Crystal & Space group & Case & Method & Computed band gap [eV] & experiment \\
\hline
tantalum diselenide & R-3m, rhombohedral & constrained to the TaS2 lattice & LDA & 0.00 & unstrained TaSe2 (P63/mmc): band gap 0 eV (a metal, no gap) \\
Li2GeTeO6 & R3, rhombohedral & ε_biax = -1.5% in the (11-20) plane & HSE06@PBE & 3.34 & unstrained Li2GeTeO6 (R3): band gap 4.65 eV (powder, diffuse reflectance) \\
GeSiN2O & P21, monoclinic & ε_biax = +1.5% in the (100) plane & PBEsol & 3.36 & - \\
In2GaAlS6 & P-6m2, hexagonal & - & PBE & 0.41 & - \\
Hf3ZrO8 & Amm2, orthorhombic & -1% [001] uniaxial strain & HSE06@PBE & 6.36 & - \\
BaAl2HfO6 & R32, rhombohedral & pressurized to 4.5 GPa & HSE06@PBE & 5.02 & - \\
TaNbO5 & C2/m, monoclinic & - & HSE06@PBE & 3.71 & - \\
HfGeSi4N8 & R3m, rhombohedral & - & PBE0@PBE & 3.59 & - \\
KInTe2 & I4/mcm & +4.5% biaxial strain in the (110) plane & HSE06@PBE & 1.67 & - \\
bismuth-IV & - & ε_biax = +0.8% in the (001) plane & PBE & 0.00 & Bi (phase not stated): band gap 0.8 eV (monolayer, planar honeycomb bonded to SiC(0001), topologically nontrivial gap) \\
Ga6AlInP8 & Pm, monoclinic & - & PBE & 1.30 & - \\
CdZnTe2 & Pmm2, orthorhombic & ε_biax = +1% in the (001) plane & PBE0@PBE & 2.17 & - \\